DFT results

As measured, Mn3V2O8 (Cmce) has a volume of 11.99 Å³/atom (diffraction).
Q: What does DFT-r2SCAN give for manganese(II) orthovanadate (C2/m)?
A: The mean atomic volume is 10.6 Å³/atom.

Q: What does DFT-r2SCAN give for CaFe2F6 (P-31m)?
A: The mean atomic volume is 13.4 Å³/atom.

Q: What does DFT-PBE give for LiBa2Si3 (Fmmm)?
A: The mean atomic volume is 27.0 Å³/atom.

Q: What does r²SCAN+rVV10 give for NaTlTe2 (I4/mcm)?
A: The mean atomic volume is 31.1 Å³/atom.

Task: estimate the DFT-HSE06 result for CaLu2O2F4 (P-3m1).
Answer: mean atomic volume 12.9 Å³/atom

Q: What does r²SCAN0 give for cotunnite-type barium chlorobromide?
A: The mean atomic volume is 31.4 Å³/atom.

Q: What does r²SCAN+U give for LaCe2I2Br5 (I4/mmm)?
A: The mean atomic volume is 33.6 Å³/atom.

Task: estimate the DFT-r2SCAN result for Li8Tc6O25 (P1).
Answer: mean atomic volume 12.3 Å³/atom

Q: What does HSE06+D3 give for Fe(OH)Cl2·H2O (P1)?
A: The mean atomic volume is 13.4 Å³/atom.

Task: estimate the DFT-PBE result for K3TlO3 (C2/m).
Answer: mean atomic volume 21.4 Å³/atom

Task: estimate the r²SCAN+rVV10 result for La2Bi4O6Te3 (C2/m).
Answer: mean atomic volume 20.7 Å³/atom

Task: estimate the DFT-r2SCAN result for Ni6Be3Si2 (R-3m).
Answer: mean atomic volume 9.7 Å³/atom